Computed values

formula	space group	system	expt.	method	mean atomic volume [Å³ per atom]
Nb3Au	Pm-3n, No. 223	-3% axial strain in the [111] direction	unstrained Nb3Au (Pm-3n): volume 17.66 Å³/atom (diffraction)	PBEsol	17
Ga5AlP6	P3m1, No. 156	-	-	PBEsol	20